DFT results

## ordered Sr<sub>1.5</sub>Ca<sub>1.5</sub>Pb<sub>5</sub> [C2]
DFT (PBEsol) results
volume: 30.8 Å³/atom

## In<sub>2</sub>Pt<sub>5</sub>Sc [I4/mmm], -0.75% biaxial strain in the (001) plane
r2SCAN meta-GGA results
volume: 16.6 Å³/atom

## In2ScAl2N5 [I-4m2]
PET-OMAD-S (machine-learned potential) results
volume: 13.1 Å³/atom

## Ga<sub>2</sub>InScS<sub>6</sub> [Imm2]
HSE06 hybrid DFT results
volume: 21.6 Å³/atom

## Ag<sub>3</sub>PSe<sub>4</sub> [Pmn2<sub>1</sub>]
HSE06 hybrid DFT results
remark: doubtful: this method may have relaxed the cell to another structure than the given one
volume: 25.2 Å³/atom

## C4H8N10O8 [P-1], at 1.5 GPa
rVV10 results
volume: 9.0 Å³/atom
experimental value: C4H8N10O8 (P-1) at ambient pressure: volume = 9.79 Å³/atom (296 K, diffraction)

## AlMo<sub>2</sub>Ti<sub>3</sub> [P4/mmm], at 4 GPa
optB88-vdW results
volume: 15.8 Å³/atom

## RbCsBr<sub>2</sub>I<sub>4</sub> [R-3m]
PET-MAD-S 1.6 (machine-learned potential) results
volume: 44.7 Å³/atom

## CdLiRb<sub>2</sub>F<sub>6</sub> [Fm-3m], +1% biaxial strain in the (001) plane
DFT (PBEsol) results
volume: 15.0 Å³/atom

## AgI<sub>3</sub> [R-3m]
PET-OMAD-S+D3(BJ) (machine-learned potential) results
volume: 35.0 Å³/atom

## rhombohedral LaAlO3 [R-3c]
MS1 results
volume: 11.0 Å³/atom
experimental value: volume = 11.05 Å³/atom (diffraction)

## Ti2W3 [R-3m]
PET-OMAD-S (machine-learned potential) results
volume: 15.6 Å³/atom

## Ni<sub>4</sub>PtMn<sub>2</sub>Fe [Pmmm]
HSE06 hybrid DFT results
remark: not the ground state; doubtful: it relaxed to a cell whose proportions differ from the given one's by over 8%
volume: 12.8 Å³/atom

## CrHfPt6 [P4/mmm]
DFT (PBEsol) results
volume: 15.2 Å³/atom

## B2 TiPd [Pm-3m], at 5 GPa
DFT (PBEsol) results
volume: 15.0 Å³/atom
experimental value: TiPd (Pm-3m) at ambient pressure: volume = 16.08 Å³/atom (diffraction)

## Ca2TiSnPN3 [Pm]
DFT (PBEsol) results
volume: 14.6 Å³/atom

## C<sub>10</sub>H<sub>9</sub>BrClNO<sub>2</sub> [P2<sub>1</sub>], at 2 GPa
HSE06+D3 results
volume: 9.7 Å³/atom
experimental value: C10H9BrClNO2 (P21) at ambient pressure: volume = 10.69 Å³/atom (110 K, diffraction)

## MoK<sub>2</sub>Br<sub>5</sub>I [I4mm]
SevenNet-l3i5 (machine-learned potential) results
volume: 35.0 Å³/atom

## C<sub>6</sub>H<sub>3</sub>F<sub>3</sub> [C2/c], at 2 GPa
PET-MAD-S 1.6+D3(BJ) (machine-learned potential) results
volume: 9.4 Å³/atom
experimental value: C6H3F3 (C2/c) at ambient pressure: volume = 11.65 Å³/atom (233 K, diffraction)

## Au<sub>2</sub>Ni<sub>6</sub>La<sub>4</sub>SiGe<sub>7</sub> [I-42m], +1% biaxial strain in the (001) plane
r2SCAN+rVV10 results
volume: 17.8 Å³/atom

## AlIn<sub>3</sub>N<sub>2</sub>Sb<sub>2</sub> [Amm2]
DFT (PBEsol) results
volume: 22.1 Å³/atom

## MgS [P3m1]
r2SCAN meta-GGA results
volume: 22.6 Å³/atom
experimental value: MgS (Fm-3m): volume = 17.61 Å³/atom (diffraction)

## Cr3Pt5 [P4/mmm]
HSE06 hybrid DFT results
volume: 14.9 Å³/atom

## Ba6As3P [Cm]
DFT (PBEsol) results
volume: 36.2 Å³/atom